Crystal, Space group, Case, measured, Functional, Volume [Å³/atom]
TiHfCN, P4/mmm, -2% biaxial strain in the (001) plane, -, GGA-PBEsol, 10.4
rhombohedral Li₂Co₃SbO₈, "R3̄m, no. 166", -, -, PBE+U, 10.0
cubic InH₃, "Pm3̄m, no. 221", -, -, PET-OMat-S (machine-learned potential), 14.3
hexagonal GaBNAs, "P6̄m2, no. 187", -, -, LDA, 15.4
trigonal HfTi₂W₃N₆, "P3m1, no. 156", -, -, PET-OMat-S (machine-learned potential), 10.3
rhombohedral PbZrO₃, "R3m, no. 160", -, "PbZrO3 (Pbam): volume 14.25 Å³/atom (300 K, diffraction)", GGA-PBE, 15.1
rhombohedral Cd₂SSe, "R3̄m, no. 166", -, -, GGA-PBE, 22.2
hexagonal ZnSe, -, -, volume 22.39 Å³/atom (diffraction), r2SCAN+rVV10, 22.5